Computed values

Na4RuO4 [#87] by SevenNet-0 (machine-learned potential) → volume 14.1 Å³ per atom
ordered WS1.5Se0.5, 2D sheet by GGA-PBE (remark: doubtful) → ionization potential 5.32 eV
TaRuO4 [P21/c] by DFT-LDA (remark: doubtful) → volume 9.8 Å³ per atom
HfNb3N4 [P-6m2] by PET-OMAD-S (machine-learned potential) → energy of formation -1.47 eV per atom
LiMg5O3F5 [#160] by GGA-PBEsol (remark: doubtful) → hole mass (harmonic mean over directions) 1.601 m_e
cubic perovskite CsSnF3 by LDA (VWN) → calculated smallest direct gap 1.373 eV
LiCuAg6O4 [#5], +1% (010) biaxial strain by MACE-MPA-0+D3(BJ) (machine-learned potential) → volume 14.2 Å³ per atom
In2Al4NP5 [#8], +1.5% axial strain along [100] at fixed cross-section by r2SCAN meta-GGA → mean distance to the nearest neighbour 2.262 Å, shortest distance from In to its first shell of neighbours 2.250 Å, longest distance from In to its first shell of neighbours 2.554 Å
La3AgSiS7 [P63], -2.25% uniaxial strain along [0001] by HSE06 hybrid DFT → calculated smallest direct gap 2.931 eV
ordered LiIn0.75Ga0.25Se2 [#160], +0.5% (0001) biaxial strain by GGA-PBE → volume 26.5 Å³ per atom
MnSe2O6 [P21/c], +1.5% uniaxial strain along [001] by LAK → calculated band gap 2.00 eV
MnVO3F2 [#11] by r2SCAN meta-GGA → largest spin moment on one atom 3.730 μB
ScInGa2O6 [#164] by GGA-PBEsol → mean electron mass 0.29 electron masses
L10 PdFe [#123] by CHGNet 0.3.0 (machine-learned potential) (remark: doubtful: it relaxed to a cell whose proportions differ from the given one's by over 8%) → shear modulus (Hill average) 18.89 GPa, Young's modulus (Hill average) 53.87 GPa, elastic constant C11 139.3 GPa, elastic constant C12 107.7 GPa, elastic constant C13 113.8 GPa, elastic constant C33 136.8 GPa
AgO4I [#121], -1% (001) biaxial strain by PBE+D3(BJ) → energy relative to the unstrained cell 0.880 meV/atom, mean in-plane stress, positive in tension -0.715 GPa
ZrSnPtSe6 [R3], +0.8% biaxial strain in the (0001) plane by rev-vdW-DF2 → volume 25.0 Å³ per atom
Ta3Ru2 [#123], at p = 1.5 GPa by GGA-PBEsol → volume 15.8 Å³ per atom
HfTaMoC3 [#164], at p = 15 GPa by GGA-PBEsol → volume 10.6 Å³ per atom
ordered Ti0.5Hf0.5 [#25], +2% axial strain along [100] at fixed cross-section by GGA-PBEsol → density of states within about 0.2 eV of the Fermi level 0.943 states/eV per atom, energy relative to the unstrained cell 4.981 meV/atom, uniaxial stress, positive in tension 4.525 GPa
Si [Ia-3], -2% biaxial strain in the (001) plane by PET-OMAD-S (machine-learned potential) → volume 17.5 Å³ per atom [experiment: unstrained Si (Ia-3): volume = 18.26 Å³/atom (diffraction)]
ScAlAs2 [#123] by GGA-PBEsol → volume 19.3 Å³ per atom
wurtzite InSb [P63mc], +1.5% shear strain between [0001] and [11-20] by GGA-PBEsol → lowest optical phonon at the zone centre (negative if imaginary) 28.13 cm⁻¹
ZrGeO4 [#11] by rigid-ion Morse (force field) (remark: doubtful: it relaxed to a cell whose proportions differ from the given one's by over 8%) → lowest optical phonon at the zone centre (negative if imaginary) 69.89 cm⁻¹
Co2Rh [P-3m1] by GGA-PBE → energy of formation 0.07 eV per atom
ordered Mg0.375Cd0.375Zn0.25S [#12], at p = 1.5 GPa by vdW-DF-cx → hole mass (harmonic mean over directions) 0.532 m_e
Rh2O3(II)-type In2O3 by GGA-PBEsol (remark: doubtful: it includes the strain energy of another functional's geometry) → energy relative to the Pnma structure -169.4 meV/atom
AuAgGa2 [Fm-3m] by GGA-PBEsol → volume 16.9 Å³ per atom
Zr3Si3N8 [#146] by SevenNet-l3i5 (machine-learned potential) → energy of formation -1.11 eV per atom
Ta2O5 [#59], +1.2% (001) biaxial strain by GGA-PBEsol → volume 14.1 Å³ per atom [experiment: unstrained Ta2O5 (Pmmm): volume = 12.73 Å³/atom (diffraction)]
YAl7N8 [#65] by RPBE → calculated band gap 3.22 eV
ordered HgS0.5Se0.5 [#156], +2% (0001) biaxial strain by Stillinger-Weber (force field) → energy relative to the unstrained cell 6.378 meV/atom, mean in-plane stress, positive in tension 1.894 GPa
LaBi5Al2O12 [#8] by GGA-PBEsol (remark: doubtful) → hole mass (harmonic mean over directions) 1.804 m_e